Relaxed structures from a DFT study of interstitial C in AlAs (F-43m)

They can include metastable forms and reference structures, such as a clean host or a free molecule. Learned potentials proposed many of the starting structures, and made any amorphous part.

A periodic cell (Al27As27C, atomic moments summing to 1 μB), relaxed in r2SCAN with forces of up to 0.18 eV/Å left:
55
Lattice="-8.5181 0 8.5181 0 8.5181 8.5181 -8.5181 8.5181 0" pbc="T T T"
Al -0.399 0.363 0.394
Al -2.951 0.055 2.957
As -4.225 4.253 4.228
As -7.068 7.079 4.217
As -9.927 9.955 4.282
Al -5.64 5.663 5.641
Al -8.479 8.498 5.647
Al -11.345 11.363 5.696
As -9.904 7.073 7.049
As -12.805 9.851 7.042
As -9.814 12.832 7.027
As -7.059 4.241 7.06
As -4.215 7.078 7.068
As -7.052 9.925 7.054
As -7.959 15.445 7.975
Al -11.377 2.862 8.519
Al -8.474 5.667 8.474
Al -11.328 8.5 8.471
Al -5.645 8.496 8.482
Al -14.161 11.321 8.457
Al -8.471 11.36 8.471
Al -11.293 14.187 8.48
As -12.779 7.044 9.81
As -7.025 12.824 9.82
As -9.905 4.262 9.906
As -7.049 7.072 9.906
As -9.867 9.9 9.87
As -4.277 9.952 9.929
As -12.705 12.721 9.861
As -15.576 9.99 9.977
As -10.121 15.639 10.124
Al -11.323 5.678 11.324
Al -14.159 8.446 11.286
Al -8.47 8.498 11.333
Al -11.289 11.299 11.289
Al -5.69 11.361 11.348
Al -14.116 14.142 11.276
Al -8.477 14.185 11.296
Al -8.516 2.859 11.375
As -12.696 9.848 12.696
As -15.502 12.702 12.694
As -9.864 12.722 12.707
As -9.809 7.04 12.781
As -7.04 9.854 12.807
As -12.773 15.551 12.774
Al -14.113 11.26 14.113
Al -11.276 14.143 14.118
Al -16.662 14.243 14.149
Al -11.286 8.445 14.158
Al -8.457 11.322 14.162
Al -14.255 16.761 14.259
C -15.159 15.246 15.158
As -12.695 12.701 15.501
As -9.982 9.994 15.574
Al -14.147 14.243 16.666

A periodic cell (Al27As27C, charge +1, atomic moments summing to 0.5 μB), relaxed in r2SCAN with forces of up to 0.33 eV/Å left:
55
Lattice="-8.5181 0 8.5181 0 8.5181 8.5181 -8.5181 8.5181 0" pbc="T T T"
Al -0.355 0.339 0.548
Al -5.688 2.898 2.813
Al -8.533 5.694 2.845
Al -3.007 0.093 2.965
As -4.234 4.291 4.207
As -7.074 7.085 4.232
As -9.934 9.954 4.258
Al -8.499 8.504 5.644
Al -8.435 2.778 5.674
Al -2.858 2.839 5.653
Al -5.654 5.666 5.652
As -9.901 7.066 7.044
As -12.809 9.859 7.038
As -7.061 9.926 7.039
As -9.857 12.844 6.987
As -7.059 4.238 7.07
As -4.234 7.084 7.071
As -7.971 15.308 8.015
Al -8.505 11.372 8.411
Al -11.341 2.831 8.517
Al -8.475 5.663 8.472
Al -2.803 5.668 8.469
Al -11.306 8.517 8.451
Al -5.667 8.5 8.476
Al -14.156 11.329 8.458
As -12.755 7.073 9.812
As -7.121 12.939 9.751
As -9.893 4.243 9.899
As -7.048 7.064 9.894
As -9.86 9.924 9.857
As -4.307 9.981 9.902
As -12.695 12.709 9.866
As -15.521 9.991 10.023
As -10.173 15.627 10.151
Al -11.302 5.68 11.304
Al -14.132 8.437 11.329
Al -8.461 8.506 11.301
Al -11.284 11.294 11.297
Al -14.11 14.144 11.257
Al -17.023 11.385 11.383
As -12.662 9.835 12.722
As -15.473 12.699 12.691
As -9.857 12.682 12.741
As -9.797 7.048 12.759
As -7.041 9.87 12.777
As -12.789 15.541 12.78
Al -14.114 11.238 14.103
Al -11.262 14.148 14.106
Al -16.676 14.225 14.111
Al -11.273 8.415 14.171
Al -14.251 16.785 14.259
C -15.211 15.279 15.189
As -12.673 12.675 15.472
As -9.897 9.882 15.619
Al -14.056 14.276 16.651

A periodic cell (Al27As27C), relaxed in HSE06 with forces of up to 0.18 eV/Å left:
55
Lattice="-8.5181 0 8.5181 0 8.5181 8.5181 -8.5181 8.5181 0" pbc="T T T"
Al -8.517 8.502 0.013
Al -8.538 11.321 2.841
Al -2.916 5.62 2.896
Al -8.51 5.654 2.869
Al -11.34 8.489 2.852
Al -5.673 8.496 2.857
As -4.348 4.217 4.319
As -7.086 7.078 4.286
As -9.942 9.917 4.287
Al -8.473 2.832 5.723
Al -0.008 5.671 5.667
Al -8.521 8.482 5.689
Al -11.387 11.331 5.692
Al -5.719 5.664 5.765
As -9.991 7.114 7.087
As -4.159 7.071 7.057
As -12.847 9.934 7.083
As -7.106 9.939 7.083
As -9.921 12.742 7.081
As -7.176 4.342 7.245
Al -5.445 8.67 8.335
Al -5.711 2.841 8.536
Al -11.413 8.525 8.505
Al -8.515 11.345 8.533
Al -2.85 11.337 8.519
Al -11.308 14.159 8.529
Al -5.686 14.18 8.529
Al -8.75 5.761 8.701
As -6.349 6.9 9.688
As -9.963 9.931 9.903
As -12.664 12.659 9.935
As -10.039 4.182 10.001
As -12.783 7.076 9.952
As -15.618 9.916 9.96
As -4.226 9.962 9.984
As -7.102 12.762 9.951
As -9.92 15.595 9.958
C -8.151 7.029 10.078
Al -8.702 8.401 11.307
Al -11.297 11.294 11.389
Al -5.732 11.312 11.384
Al -13.967 14.021 11.444
As -7.184 9.85 12.719
As -15.628 12.779 12.74
As -10.017 7.048 12.816
As -12.773 9.925 12.792
As -9.915 12.748 12.811
As -12.742 15.608 12.831
Al -11.321 8.52 14.198
Al -5.734 8.499 14.176
Al -14.214 11.36 14.172
Al -11.347 14.156 14.222
As -9.923 9.939 15.636
As -12.796 12.755 15.622
As -15.632 15.592 15.623

A periodic cell (Al27As27C), relaxed in DD-RSH-CAM with forces of up to 0.20 eV/Å left:
55
Lattice="-8.5181 0 8.5181 0 8.5181 8.5181 -8.5181 8.5181 0" pbc="T T T"
Al -8.516 8.501 0.013
Al -8.537 11.321 2.841
Al -2.916 5.619 2.897
Al -8.508 5.655 2.87
Al -11.34 8.489 2.853
Al -5.671 8.494 2.857
As -4.348 4.217 4.321
As -7.085 7.079 4.287
As -9.941 9.917 4.287
Al -8.472 2.833 5.724
Al -0.007 5.672 5.666
Al -8.52 8.482 5.691
Al -11.387 11.331 5.692
Al -5.718 5.665 5.767
As -9.991 7.113 7.087
As -4.159 7.072 7.059
As -12.848 9.934 7.082
As -7.106 9.942 7.082
As -9.92 12.743 7.08
As -7.175 4.345 7.248
Al -5.449 8.669 8.337
Al -5.71 2.842 8.537
Al -11.413 8.525 8.503
Al -8.514 11.346 8.532
Al -2.851 11.335 8.519
Al -11.307 14.159 8.53
Al -5.685 14.181 8.529
Al -8.752 5.761 8.702
As -6.359 6.901 9.687
As -9.961 9.931 9.902
As -12.662 12.658 9.934
As -10.04 4.181 10.001
As -12.78 7.076 9.951
As -15.617 9.915 9.96
As -4.227 9.96 9.985
As -7.101 12.763 9.951
As -9.919 15.595 9.959
C -8.162 7.027 10.082
Al -8.7 8.402 11.307
Al -11.296 11.293 11.39
Al -5.731 11.312 11.384
Al -13.969 14.023 11.44
As -7.184 9.85 12.719
As -15.628 12.78 12.737
As -10.016 7.048 12.815
As -12.773 9.925 12.792
As -9.914 12.748 12.81
As -12.742 15.607 12.829
Al -11.321 8.519 14.199
Al -5.733 8.499 14.175
Al -14.213 11.362 14.171
Al -11.347 14.155 14.221
As -9.922 9.939 15.636
As -12.796 12.755 15.622
As -15.631 15.592 15.623
